rhombohedral potassium lutetium sulfide (R-3m) was studied in DFT-PBEsol (remark: without LO-TO splitting), where its ω_max(Γ) equals 281 cm-1. In the lab, it shows a highest zone-centre phonon of 287 cm⁻¹ (single crystal, 300 K, Raman).